Crystal  Space group  Case  lab value  Functional  Remark  Result
Ba2PbGeF12  C2/m  -1.5% uniaxial strain along [010]  -  DFT (PBEsol)  -  distance from germanium to the furthest atom in its first coordination sphere 1.826 Å; average transverse strain 0.492 %
rock-salt cesium chloride  -  -  -  LAK  doubtful  hole effective mass (harmonic mean over directions) 2.006 m_e
VFeSb  F-43m  -  -  DFT-LDA  -  cell volume per atom 15 Å³ per atom
zinc metastannate (ZnSnO3)  C2/m, No. 12  -  -  rigid-ion Morse (force field)  -  GH 76.44 GPa; Hill Young's modulus EH 194.7 GPa
V6As5P  P-62m, No. 189  -  -  SevenNet-0 (machine-learned potential)  -  cell volume per atom 15 Å³ per atom
ordered Ga0.625Al0.375N  P3m1, No. 156  -  -  DFT (PBEsol)  -  me* 0.22 m_e
Hf3Zr4Sn  Pmm2  +3% uniaxial strain along [001]  -  MACE-MPA-0 (machine-learned potential)  -  cell volume per atom 23 Å³ per atom
LaTaO4  Cmc21  -  -  DFT (PBEsol)  -  calculated band gap 3.3 eV
Sc2TiSiO7  Cm, No. 8  -  -  DFT (PBEsol)  doubtful  hole effective mass (harmonic mean over directions) 4.767 m_e
ordered Ga0.5Al0.5N  P3m1, No. 156  +0.5% biaxial strain in the (0001) plane  -  DFT (r2SCAN)  -  hole effective mass (harmonic mean over directions) 1.002 m_e
Mg2SnSiN4  I-4, No. 82  -  -  TPSS  -  hole effective mass (harmonic mean over directions) 1.074 m_e
HfTiSe2Te2  P3m1  -  -  rVV10  -  DOS within ~0.2 eV of EF 0.358 states/eV per atom
W2RhCoAl4  R-3m  at 12 GPa  -  DFT (PBE)  -  unit cell dimension a 4.236 Å; lattice constant c 20.72 Å; density ρ 9.863 g/cm3; average nearest-neighbour interatomic distance 2.567 Å; average W-site bond length (14 nearest neighbors) 2.765 Å
Ca2NbSnO6  P4/mmm, No. 123  -  -  SevenNet-l3i5 (machine-learned potential)  -  ΔHf -2.3 eV/atom
Al2SiO5  Cmcm, No. 63  -  Al2SiO5 (Pnma): band gap = 9.1 eV (single crystal, XPS valence edge plus core-level electron energy loss onset)  DFT-LDA  -  calculated min. direct gap 5.712 eV
ordered GaAs0.5Sb0.5  P3m1, No. 156  -  -  DFT (PBEsol)  -  unit cell dimension a 4.154 Å; lattice constant c 6.857 Å; density ρ 5.447 g/cm3; average nearest-neighbour interatomic distance 2.508 Å